BaOsF6 (R-3): theory against experiment

### Lattice constant c
| source | value | notes |
|---|---|---|
| DFT (PBEsol) | 7.202 Å | calculated |
| r2SCAN meta-GGA | 7.174 Å | calculated |
| experiment | 7.266 Å | single crystal, 100 K, single-crystal X-ray diffraction |

### Lattice constant a
| source | value | notes |
|---|---|---|
| DFT (PBEsol) | 7.428 Å | calculated |
| r2SCAN meta-GGA | 7.443 Å | calculated |
| experiment | 7.329 Å | single crystal, 100 K, single-crystal X-ray diffraction |